DFT results

Al2As2Ga3P3 in R3m by PBEsol → hole mass (harmonic mean over directions) 0.212 m_e, shear modulus (Hill average) 46.33 GPa, Young's modulus (Hill average) 116.3 GPa, elastic constant C11 149.3 GPa, elastic constant C12 48.41 GPa
CMoV in P31m by PBEsol → elastic constant C33 461.4 GPa, elastic constant C44 163.0 GPa, Poisson's ratio (Hill average) 0.282, longitudinal speed of sound in a polycrystal 7.984 km/s, transverse speed of sound in a polycrystal 4.400 km/s, elastic Debye temperature 648.3 K
LaNPZn in R3m by r2SCAN → formation energy -0.83 eV/atom
HfPd2Zr3 in P4mm, at 4 gigapascals by WC → volume 18.8 Å³/atom
F4Pb in I4/mmm, +1% (001) biaxial strain by rev-vdW-DF2 → volume 15.3 Å³/atom [experiment: unstrained F4Pb (I4/mmm): volume 14.48 Å³/atom (diffraction)]
Al4FeNi3 in P4/mmm, +2.4% (100) biaxial strain by HSE06 (remark: without LO-TO splitting) → highest zone-center phonon 407 cm-1
KRb3Te2 in P-4m2 by TASK (remark: doubtful) → hole mass (harmonic mean over directions) 3.290 m_e
Mg2CdSc6Hg3 in Cmmm, on the lattice of Mg2CdSc6Zn3 by PBEsol → density of states within about 0.4 eV of the Fermi level 0.988 states/eV per atom
VF3 in Pm-3m by SevenNet-l3i5 (machine-learned potential) (remark: without LO-TO splitting) → highest zone-center phonon 439 cm-1
gahnite (Al2O4Zn), -2% (110) biaxial strain by rigid-ion Morse (force field) → energy relative to the unstrained cell 9.214 meV/atom, mean in-plane stress, positive in tension -7.888 GPa
O8Sc3Y in Cm by HSE06 → calculated smallest direct gap 5.441 eV
Cu2ZnGeS3Te in Cm, +1.5% shear strain between [001] and [010] by HSE06 → lowest optical phonon at the zone centre (negative if imaginary) 71.46 cm⁻¹